Calculated properties

Task: estimate the WC result for hexagonal SnZrScN [P6<sub>3</sub>mc] (remark: doubtful: it includes the strain energy of another functional's geometry).
Answer: formation enthalpy -1.36 eV/atom

Task: estimate the PBEsol result for orthorhombic Ba<sub>4</sub>SbCl<sub>5</sub> [Immm] (on the lattice of Ba4AsCl5) (remark: doubtful).
Answer: average high-frequency dielectric constant 4.421 and polarization-averaged long-wavelength refractive index 2.103

Q: What does PET-OMat-S (machine-learned potential) give for monoclinic BiLaNa<sub>2</sub>Se<sub>2</sub>S<sub>2</sub> [P2/m]?
A: The formation enthalpy is -1.26 eV/atom.

Task: estimate the r2SCAN result for cubic Sn<sub>2</sub>Rh [Fm-3m].
Answer: wavenumber of the lowest-lying optical phonon at the Brillouin zone centre (negative if imaginary) 140.8 cm⁻¹

Task: estimate the PET-MAD-S 1.6 (machine-learned potential) result for monoclinic NbTaMg<sub>4</sub>N<sub>6</sub> [Cm].
Answer: formation enthalpy -1.25 eV/atom

Task: estimate the PBEsol result for LiTaOsPb [F-43m].
Answer: bulk modulus B 176 GPa

Task: estimate the PET-OMAD-S (machine-learned potential) result for RbTlO2 [R-3m].
Answer: volume 16.6 Å³ per atom

Q: What does LAK give for rhombohedral HgCd<sub>4</sub>SeTe<sub>4</sub> [R3m] (remark: doubtful: it includes the strain energy of another functional's geometry)?
A: The formation enthalpy is -0.52 eV/atom.

Q: What does WC give for CsLi2Sb [Amm2]?
A: The conduction-band effective mass is 0.23 m0.

Task: estimate the HSE06 result for monoclinic Sr<sub>2</sub>N<sub>2</sub>Cl [C2/c].
Answer: volume 20.0 Å³ per atom

Q: What does HSE06 give for tetragonal Pb<sub>5</sub>CuY [P4/mmm] (remark: without LO-TO splitting)?
A: The maximum zone-center phonon frequency (no LO-TO splitting) is 118 cm⁻¹.

Q: What does PBEsol give for Sr3La4O9 [R32]?
A: The hole effective mass m<sub>h</sub>* harmonically averaged over directions is 2.341 m0, the shear modulus (VRH average) is 31.98 GPa, the polycrystalline Young's modulus (Hill) is 86.68 GPa, the elastic modulus C<sub>11</sub> is 154.7 GPa and the elastic modulus C<sub>12</sub> is 91.27 GPa.

Task: estimate the PET-OMat-S (machine-learned potential) result for cubic NiInSb [F-43m].
Answer: volume 20.6 Å³ per atom

Q: What does mTASK give for monoclinic HgSnSrO<sub>2</sub>I<sub>2</sub> [Cm]?
A: The hole effective mass m<sub>h</sub>* harmonically averaged over directions is 0.969 m0.

Q: What does HSE06+BSE give for rhombohedral MnSiO<sub>3</sub> [R-3]?
A: The binding energy of the lowest Q = 0 exciton is 1.162 eV, the lowest dipole-allowed exciton energy is 4.139 eV and the refractive index n at 589 nm with electron-hole interaction is 1.876.
As measured, MnSiO3 (rhodonite, P-1) has a refractive index of 1.733 (at 589 nm).

Task: estimate the PBEsol result for Ac4Se3STe2 [Cm] (-0.5% uniaxial strain along [010]).
Answer: strain energy 0.112 meV/atom and applied uniaxial stress (σ > 0 for tension) -0.212 GPa

Task: estimate the GAM result for zinc-blende BeS [F-43m] (+1% biaxial strain in the (111) plane).
Answer: strain energy 1.770 meV/atom and avg. in-plane stress (+ = tension) 2.069 GPa

Q: What does r2SCAN+D3(BJ)-ATM give for monoclinic AlPO<sub>4</sub> [P2<sub>1</sub>] (+2.4% biaxial strain in the (001) plane, other dimensions held)?
A: The strain energy is 1.852 meV/atom and the avg. in-plane stress (+ = tension) is 0.806 GPa.

Q: What does PBEsol give for triclinic InMnAgTe<sub>3</sub> [P1] (-1.5% biaxial strain in the (100) plane)?
A: The volume is 31.2 Å³ per atom.

Q: What does HSE06 give for Ni2Ga2Sn [P-3m1] (-4.5% biaxial strain in the (0001) plane, other dimensions held) (remark: without LO-TO splitting)?
A: The maximum zone-center phonon frequency (no LO-TO splitting) is 281 cm⁻¹.

Task: estimate the r2SCAN result for hexagonal Mo [P6/mmm].
Answer: volume 15.9 Å³ per atom
Experiment gives Mo (Im-3m) a volume of 15.59 Å³/atom (diffraction).

Task: estimate the PBEsol result for TiW2NbC2 [Pm].
Answer: polycrystalline longitudinal sound velocity 6.313 km s⁻¹, aggregate shear-wave velocity V<sub>S</sub> 3.571 km s⁻¹ and Debye temperature derived from elastic moduli 507.4 K

Q: What does MS2 give for AlAsO4 [Cmmm]?
A: The theoretical bandgap energy is 2.05 eV.

Task: estimate the TASK result for tetragonal AuCs<sub>5</sub>Cl<sub>4</sub> [I4/mmm].
Answer: conduction-band effective mass 0.50 m0

Task: estimate the HSEsol result for orthorhombic V<sub>2</sub>ZnO<sub>6</sub> [Amm2] (at 4 GPa).
Answer: theoretical direct band gap 3.205 eV
Experiment gives V2ZnO6 (C2/m) at ambient pressure a smallest direct gap of 2.6 eV (powder, diffuse reflectance).

Task: estimate the Stillinger-Weber (force field) result for rhombohedral Zn<sub>5</sub>S<sub>4</sub>Te [R3m].
Answer: shear modulus (VRH average) 34.88 GPa, polycrystalline Young's modulus (Hill) 94.33 GPa, elastic modulus C<sub>11</sub> 184.4 GPa, elastic modulus C<sub>12</sub> 95.15 GPa, elastic modulus C<sub>13</sub> 72.30 GPa and elastic modulus C<sub>33</sub> 130.9 GPa

Task: estimate the MACE-MPA-0 (machine-learned potential) result for trigonal Mo<sub>3</sub>Ti<sub>2</sub>Nb<sub>4</sub> [P-3m1].
Answer: elastic modulus C<sub>44</sub> 49.37 GPa, Poisson's ratio (Hill) 0.406, polycrystalline longitudinal sound velocity 5.193 km s⁻¹, aggregate shear-wave velocity V<sub>S</sub> 2.061 km s⁻¹ and Debye temperature derived from elastic moduli 270.7 K

Task: estimate the PBEsol result for InS [Pnnm] (+1% biaxial strain in the (001) plane).
Answer: strain energy 1.311 meV/atom and avg. in-plane stress (+ = tension) 0.891 GPa

Task: estimate the r2SCAN+rVV10 result for rhombohedral Ge<sub>2</sub>MoSiO<sub>6</sub> [R3].
Answer: D<sub>calc</sub> 4.559 g/cm^3, average nearest-neighbor distance ⟨d<sub>NN</sub>⟩ 1.851 angstrom, a-axis length 4.909 angstrom and average distance between Ge and its 3 nearest neighbours 1.971 angstrom

Task: estimate the PET-MAD-S 1.6+D3(BJ) (machine-learned potential) result for hexagonal PbNaSb [P6<sub>3</sub>mc].
Answer: bulk modulus B 25 GPa

Task: estimate the LDA result for MgNiCuZn [F-43m] (at 7.5 GPa).
Answer: average DOS within approximately ±0.2 eV of the Fermi level 0.376 states/eV per atom and Fermi velocity averaged over the Fermi surface 8.433 10⁵ m/s

Q: What does BLYP give for orthorhombic In<sub>2</sub>NaI<sub>3</sub> [Immm]?
A: The volume is 45.1 Å³ per atom.